DFT results

When the LaFeIrSi2 (100) surface (No. 119) (8.1-Å-thick slab) is calculated with hybrid DFT (HSE06), the total magnetic moment per atom is 0.52 μB per atom. When the Cd2SnO4 (110) surface (No. 12) (12.5-Å-thick slab) is calculated with HISS+SOC, the ionisation energy is 7.78 eV. We ran DFT (r2SCAN) on a neutral gallium vacancy (5-fold site) in YCu2Ga2 (No. 129) (30-atom simulation cell) and found that its mean outward relaxation of the nearest neighbours around the defect is -0.564 Å and its max. displacement of host atoms is 1.918 Å. When an iron substitutional on indium in L12 Pt3In (1 out of 8) is calculated with vdW-DF2, the substitution energy is 0.58 eV. When a nickel substitutional on copper (8-fold site) in Ag5Cu4 (No. 139) (Ni doping level: 12.5%) is calculated with rev-vdW-DF2, the near-Fermi-level density of states (DOS, window half-width ≈ 0.4 eV) is 0.334 states/eV per atom. We ran r2SCAN+rVV10 on Ni substituting for Co in W2IrCo (P4/mmm) (1 in 8) and found that its substitution energy is -0.25 eV. When the Cd3ZnS3Te (11-20) surface (No. 160) (12.4-Å-thick slab) is calculated with DFT (r2SCAN), the calculated direct gap E_g,dir is 1.717 eV. We ran OFR2 on the TiO2-II (110) surface (No. 60) (7.0-Å-thick slab) and found that its electron affinity χ is 4.28 eV. Measurements on TiO2 (phase not stated) find an electron affinity of 4.8 eV (single crystal, (110) face, derived from measured work function minus bulk Fermi level depth, UPS and conductivity). We ran DFT (PBEsol) on ZrNb2C3 (Immm) and found that its average volume per atom is 11.5 Å³ per atom. When Ba2GaTe4 (No. 11) is calculated with DFT (r2SCAN), the cell parameter a is 8.176 Å, the unit-cell edge length b is 6.793 Å and the length of lattice vector c is 9.890 Å. We ran DFT (r2SCAN) on the (11-20) surface of CsSmS2 (R-3m) (4.2 Å film) and found that its highest spin moment of any atom is 5.147 Bohr magnetons. When the BiInS3 (001) surface (No. 62) (19.5-Å-thick slab) is calculated with hybrid DFT (HSE06), the calculated electronic band gap is 2.46 eV. As measured, BiInS3 (Pnma) has a band gap of 1.3 eV (film, 500 nm, optical absorption). We ran DFT (r2SCAN) on Ta3WB4 (No. 8) and found that its density is 14.52 g/cm³, its mean nearest-neighbour distance is 2.127 Å, its cell parameter a is 6.504 Å, its unit-cell edge length b is 6.280 Å, its length of lattice vector c is 4.609 Å and its conventional-cell β is 110.7 degrees. We ran DFT (PBEsol) on MoRh3Zn2 (No. 123) and found that its near-Fermi-level density of states (DOS, window half-width ≈ 0.2 eV) is 0.611 states/eV per atom, its G_VRH is 100.3 GPa, its polycrystalline Young's modulus (Hill) is 262.1 GPa, its C11 is 380.6 GPa, its C12 is 126.2 GPa and its C13 is 194.3 GPa. We ran DFT (r2SCAN) on a sulfur substitutional on selenium (site 2 of 10) in a sheet of Hf3ZrTiSe10 (1 out of 20) and found that its cell parameter a is 3.741 Å, its unit-cell edge length b is 16.27 Å, its out-of-plane distance between the outermost atoms is 3.221 Å, its mean dopant-site bond length (CN = 3) is 2.502 Å and its relative change in area per atom is -0.375 %. We ran hybrid DFT (HSE06) on the Au2SnBi (11-20) surface (No. 187) (4.5-Å-thick slab) and found that its near-Fermi-level density of states (DOS, window half-width ≈ 0.2 eV) is 0.333 states/eV per atom. When the Au2Al (010) surface (No. 36) (8.9-Å-thick slab) is calculated with DFT (PBEsol), the near-Fermi-level density of states (DOS, window half-width ≈ 0.2 eV) is 0.382 states/eV per atom. When a thin (100)-oriented layer of PdAu4In (film thickness ~9 Å, plane indexed on the ordered lattice, Ni replacing the outermost Au atoms) is calculated with MGGAC, the spin polarization ratio near the Fermi energy is -24.69 % and the highest spin moment of any atom is 0.906 Bohr magnetons. When Mg4SeSTe2 (No. 82) is calculated with PBEsol+D3, the G_VRH is 12.34 GPa, the polycrystalline Young's modulus (Hill) is 33.90 GPa, the highest Γ-point phonon frequency of the simulation cell is 332.9 cm^-1, the formation energy referenced to the I-42d phases of Mg2SeTe and Mg2STe is 1.228 meV/atom, the ν (Hill average) is 0.373 and the polycrystalline P-wave velocity is 4.240 km s⁻¹. We ran HSEsol on an ultrathin sheet of PtTeSe4 (No. 2) (number of layers: 2) and found that its ionisation energy is 5.52 eV. When Sc2Co3Si (P63/mmc) is calculated with HISS, the near-Fermi-level density of states (DOS, window half-width ≈ 0.4 eV) is 0.455 states/eV per atom. We ran r2SCAN+SOC on Zr substituting for La (site 1 of 2) in LaAlGe (P63/mmc) (1 in 12) and found that its near-Fermi-level density of states (DOS, window half-width ≈ 0.4 eV) is 0.393 states/eV per atom. We ran PET-OMat-S (machine-learned potential) on Ni3CoPt2 (No. 6) and found that its G_VRH is 87.76 GPa, its polycrystalline Young's modulus (Hill) is 229.6 GPa, its highest Γ-point phonon frequency of the simulation cell is 258.8 cm^-1, its formation energy referenced to the P2/m phases of NiPt and NiCo is -7.782 meV/atom, its ν (Hill average) is 0.308 and its polycrystalline P-wave velocity is 4.799 km s⁻¹. When a neutral aluminum vacancy (site 1 of 3) in Sr2Pt3PdAl4 (No. 115) (pure-element reservoirs, 30-atom supercell) is calculated with hybrid DFT (HSE06) (remark: doubtful: it includes the strain energy of another functional's geometry), the ΔE_f is 2.08 eV.